r2SCAN run on NbCr2 (space group I4_1/amd, No. 141) finished: V/N = 14 Å^3/atom [measured: NbCr2 (Fd-3m): volume 14.13 Å³/atom (diffraction)]
r2SCAN run on Cs2LiSb (space group Cmcm) finished: V/N = 44 Å^3/atom
r2SCAN run on Sr4Pd8In3Ga (space group Fmm2, No. 42) finished: V/N = 23 Å^3/atom
PBEsol run on LaCuIn3 (space group I4mm, No. 107) finished: V/N = 23 Å^3/atom